Computed values

When zinc cobalt fluoride (ZnCoF4) (Cmmm) is calculated with PBEsol, the maximum site-projected spin moment is 2.617 μ_B.
When hafnium zirconium nitride (HfZr2N3) (Immm) (biaxially strained by -1% in the (100) plane) is calculated with r²SCAN, the longest center-to-vertex distance in the N coordination polyhedron is 2.307 Å and the out-of-plane strain ε_⊥ for the (100) orientation is 0.670 %.
When beta-Si3N4 (P63/m) is calculated with PBEsol, the conduction-band effective mass is 0.50 m_e. Experimentally, Si3N4 (amorphous) has an electron mass of 0.5 m_e (film, approximate value).
When lead zirconium titanium oxide (Pb2ZrTiO6) (Pmm2) (+0.75% strain applied along the [100] axis) is calculated with PBEsol, the strain energy is 0.362 meV atom⁻¹ and the uniaxial stress σ (positive in tension) is 1.181 GPa.
When aluminum nitride (AlN) (F-43m) (biaxially strained by +2% in the (111) plane) is calculated with WC, the direction-averaged hole mass m_h (harmonic mean) is 0.627 m_e.
We ran PET-OMat-S+D3(BJ) (machine-learned potential) on InGa2As3 (P3m1) and found that its Hill-averaged shear modulus G_H is 30.79 GPa, its Hill Young's modulus E_H is 78.93 GPa, its elastic constant C11 is 105.0 GPa, its elastic constant C12 is 38.49 GPa, its elastic constant C13 is 33.30 GPa and its elastic constant C33 is 122.8 GPa.
When GeSi2O6 (C222) (under uniaxial strain of +1.6% in the [100] direction, other dimensions fixed) is calculated with PBE, the mean nearest-neighbour distance is 1.644 Å, the shortest Si–X distance (X in the first shell) is 1.630 Å and the longest center-to-vertex distance in the Si coordination polyhedron is 1.632 Å.
When Co2NiGe6 (P-3m1) (on the lattice of Co2NiSi6) is calculated with LDA, the average DOS within approximately ±0.2 eV of the Fermi level is 0.220 states/eV per atom.
We ran PBE on hafnium zirconium oxide (HfZr3O8) (Pmm2) and found that its configurational energy (Immm ordering taken as zero) is -0.003 meV atom⁻¹.
We ran PBEsol on A15 Zr3Sn (Pm-3n) and found that its average volume per atom is 21.6 Å³ per atom. Experiment gives Zr3Sn (Pm-3n) a volume of 22.31 Å³/atom (diffraction).
When magnesium zinc telluride (MgZn5Te6) (Cm) is calculated with PBE, the average volume per atom is 30.4 Å³ per atom.
We ran PBEsol on Ta5Nb2Ru7 intermetallic (P4/mmm) (biaxially strained by +4.5% in the (001) plane) (remark: doubtful) and found that its strain energy is 39.52 meV atom⁻¹.
We ran GLLB-SC on LiBiSeTe (Pmn2_1) (+3% strain applied along the [001] axis) and found that its conduction-band effective mass is 0.41 m_e.
When tin bismuth niobium oxide (Sn2BiNbO6) (Amm2) is calculated with MACE-MPA-0 (machine-learned potential), the minimum optical phonon frequency ω_min at the Γ point (imaginary modes negative) is 49.55 cm^-1.
When HfSiO4 (P-4m2) (pressurized to 20 GPa) is calculated with PBE, the a-axis length is 3.267 Å, the c-axis lattice parameter is 5.205 Å and the crystallographic density D_x is 8.087 g/cm^3. When HfSiO4 (tetragonal, I41/amd) at ambient pressure is measured, the density is 7 g/cm³ (298 K).
When In8P7As (Cm) is calculated with PET-MAD-S 1.6 (machine-learned potential), the average volume per atom is 26.0 Å³ per atom.
We ran PBEsol on CrNbCSi (R3m) (biaxially strained by -2.4% in the (0001) plane) and found that its average DOS within approximately ±0.2 eV of the Fermi level is 0.931 states/eV per atom, its ⟨v_F⟩ is 2.680 10⁵ m/s, its maximum site-projected spin moment is 0.035 μ_B, its strain energy is 13.48 meV atom⁻¹, its direction-averaged in-plane stress σ_ip (positive for tension) is -7.484 GPa and its spin polarization ratio near the Fermi energy is -9.77 %.
When hafnium vanadium nitride (HfVN2) (P-6m2) is calculated with SevenNet-0 (machine-learned potential) (remark: without LO-TO splitting), the highest-frequency Γ mode without LO–TO splitting is 581 cm^-1.
When strontium zinc antimonide (SrZn2Sb2) (P-3m1) (-1.5% strain applied along the [11-20] axis) is calculated with r²SCAN, the average volume per atom is 27.0 Å³ per atom. Experimentally, unstrained SrZn2Sb2 (P-3m1) has a volume of 27.06 Å³/atom (diffraction).
When scandium gallium nitride (ScGaN2) (P3m1) (+4.5% biaxial strain in (11-20), no Poisson relaxation) is calculated with PBEsol (remark: without LO-TO splitting), the highest-frequency Γ mode without LO–TO splitting is 561 cm^-1.
We ran r2SCAN+D3(BJ) on Se (P3_121) (under uniaxial strain of +1.5% in the [0001] direction, other dimensions fixed) (remark: doubtful: it relaxed to a cell whose proportions differ from the given one's by over 8%) and found that its direction-averaged hole mass m_h (harmonic mean) is 0.407 m_e, its strain energy is 1.686 meV atom⁻¹ and its uniaxial stress σ (positive in tension) is 1.321 GPa. As measured, unstrained Se (trigonal, P3121) has a hole mass of 1.4 m_e (density-of-states).
When lithium tantalum niobium oxide (Li2TaNbO6) (R-3) is calculated with PBE, the a-axis length is 5.210 Å, the c-axis lattice parameter is 13.85 Å, the crystallographic density D_x is 5.872 g/cm^3 and the mean nearest-neighbour distance is 1.999 Å.
When luzonite-type InGa3As4 (biaxially strained by -1.2% in the (001) plane) is calculated with HSE06+D3(BJ)-ATM, the theoretical E_gap is 1.02 eV. Experiment gives In0.25Ga0.75As (alloy, F-43m) a band gap of 1.18 eV (film, strained on GaAs, optical measurement).
We ran PET-OMat-S (machine-learned potential) on half-Heusler ErNiSb (-2.25% biaxial strain in (001), no Poisson relaxation) and found that its strain energy is 16.74 meV atom⁻¹ and its direction-averaged in-plane stress σ_ip (positive for tension) is -6.196 GPa.
We ran WC on LaAlO3 (Imma) and found that its theoretical smallest valence-to-conduction band gap at the same k-point is 3.792 eV. As measured, LaAlO3 (perovskite, R-3c) has a band gap of 5.6 eV.
We ran LAK on lead germanide (PbGe3) (P-4m2) (lattice fixed to that of SnGe3) (remark: doubtful) and found that its average DOS within approximately ±0.2 eV of the Fermi level is 0.059 states/eV per atom.
We ran r²SCAN on Ni4SiGe3 (Pm) and found that its shortest Ge–X distance (X in the first shell) is 2.319 Å and its longest center-to-vertex distance in the Ge coordination polyhedron is 2.802 Å.
We ran BLYP on Na2MgSn (P63/mmc) (remark: without LO-TO splitting) and found that its highest-frequency Γ mode without LO–TO splitting is 247 cm^-1.
When zinc-blende CuCl (F-43m) is calculated with GFN1-xTB (tight binding), the Poisson's ratio ν_H in the Hill approximation is 0.401, the longitudinal wave velocity of the polycrystalline aggregate is 4.412 km/s, the S-wave velocity of the polycrystalline material is 1.794 km/s and the Debye temperature derived from elastic moduli is 219.5 K. When it is measured, the Poisson's ratio is 0.396 (zincblende, Hill average from single-crystal stiffnesses, ultrasonic pulse), the longitudinal speed of sound is 3.512 km/s (zincblende, Hill average from single-crystal stiffnesses, ultrasonic pulse), the transverse speed of sound is 1.456 km/s (zincblende, Hill average from single-crystal stiffnesses, ultrasonic pulse) and the Debye temperature is 240 K (sphalerite, 300 K).
When TaNbRu5Co (Pmm2) is calculated with AM05, the average volume per atom is 13.8 Å³ per atom.
We ran r2SCAN+D3(BJ) on magnesium zinc oxide (MgZn7O8) (Pm) and found that its conduction-band effective mass is 0.21 m_e.
We ran MACE-MPA-0 (machine-learned potential) on Ag2CuAl intermetallic (P4/mmm) and found that its formation energy is -0.03 eV/atom.